Calculated properties

tetragonal SnGa₂ZnN₄ (space group No. 82) by r2SCAN → frequency of the lowest Γ-point optical mode (negative values denote imaginary frequencies) 161.0 1/cm
rhombohedral V₅TaC₃ (space group No. 146) by PET-MAD-S 1.6 (machine-learned potential) → frequency of the lowest Γ-point optical mode (negative values denote imaginary frequencies) 172.4 1/cm
γ'-MoC, using the MoN cell parameters by HSE06 → frequency of the lowest Γ-point optical mode (negative values denote imaginary frequencies) 163.9 1/cm
tetragonal Mg₂BaSi₂ (space group No. 139) by HISS+SOC → calculated band-gap energy 0.0 eV
hexagonal PdCeAs (space group No. 194) by HISS → DOS near EF (about ±0.2 eV) 0.250 states/eV per atom, spin polarisation in the vicinity of the Fermi level 42.67 %, largest on-site spin moment 1.001 μ_B
rhombohedral BiAsSe₃ (space group No. 160) by sX-LDA → calculated band-gap energy 0.5 eV
tetragonal CdZnO₂ (space group No. 123), +3.6% uniaxial strain parallel to [001] by r2SCAN → volume 12 Å³/atom
B19 TiPt (space group Pmma), -1% biaxial strain in the (001) plane by MACE-MPA-0 (machine-learned potential) → volume 15 Å³/atom [experimental value: unstrained TiPt (Pm-3m): volume = 16.26 Å³/atom (diffraction)]
cubic ZnCuGe (space group No. 216) by r2SCAN → DOS near EF (about ±0.2 eV) 0.289 states/eV per atom, average Fermi velocity 11.28 10⁵ m/s, intraband plasma frequency ωp (isotropic average) 8.124 eV, orientationally averaged ρλ figure of merit 8.968 10⁻¹⁶ Ω m²
trigonal TiInNaF₆ (space group No. 149) by PBEsol → Debye temperature ΘD from the average sound velocity 200.5 K
rhombohedral Be₃Cd₂STe₄ (space group No. 160) by r²SCAN0 → calculated band-gap energy 2.3 eV
orthorhombic W₅Ti₃ (space group No. 65) by HSE06 → volume 16 Å³/atom
tetragonal NiPtFe (space group No. 107) by PET-OMat-S (machine-learned potential) (remark: without LO-TO splitting) → maximum zone-center phonon frequency (no LO-TO splitting) 258 1/cm
rhombohedral Mo₃AsP₂ (space group No. 155) by r2SCAN → calculated band-gap energy 0.0 eV
rhombohedral Ti₂Ge₅C₇ (space group No. 160) by PET-OMat-S+D3(BJ) (machine-learned potential) → C44 59.30 GPa, VRH Poisson's ratio 0.270, longitudinal wave speed cL in a polycrystal 7.418 km s⁻¹, transverse elastic wave velocity in the polycrystal 4.165 km s⁻¹, Debye temperature ΘD from the average sound velocity 597.9 K
NiAu (space group P4/nmm) by HSEsol (remark: doubtful: the cell isn't fully relaxed) → frequency of the lowest Γ-point optical mode (negative values denote imaginary frequencies) 72.66 1/cm
orthorhombic SiGe (space group No. 44), (001)-plane biaxial strain: -2.4% by LDA → volume 21 Å³/atom
monoclinic HgNa₂SiSSe₃ (space group No. 8) by HSE06 → formation energy from the elements -0.8 eV atom⁻¹
cubic SnRuCo₂ (space group No. 225) by HSE12s → volume 15 Å³/atom
monoclinic SnZnCu₂Se₃Te (space group No. 8), (001)-plane biaxial strain: +2.4% by r2SCAN → maximum first-shell Zn–neighbour separation r_max 2.658 Å, ε⊥ (normal to the (001) plane) -2.950 %
tetragonal CdK₂SiTe₄ (space group No. 121) by DD-r²SCANH → calculated band-gap energy 2.3 eV
tetragonal TiSc₄N₄ (space group No. 87) by HISS → calculated band-gap energy 0.0 eV
trigonal Zn₂Pt₂YSr (space group No. 164) by r2SCAN (remark: without LO-TO splitting) → maximum zone-center phonon frequency (no LO-TO splitting) 201 1/cm
chalcopyrite SnZnN₂ (space group No. 122), (001)-plane biaxial strain: +0.5% by PET-MAD-S 1.6 (machine-learned potential) (remark: without LO-TO splitting) → maximum zone-center phonon frequency (no LO-TO splitting) 651 1/cm